(1 1 0) ZrPdIn2 surface in No. 123, slab thickness = 6.8 Å by DFT-r2SCAN => E_surf 1.21 J m-2
(11-20) BaTiSe3 surface in No. 156, slab thickness = 6.8 Å by DFT-HSE06 => calculated energy band gap 2.06 eV; vs observed: bulk BaTiSe3 (P31c): band gap 0.2 eV (lowest absorption edge in polarised infrared transmission)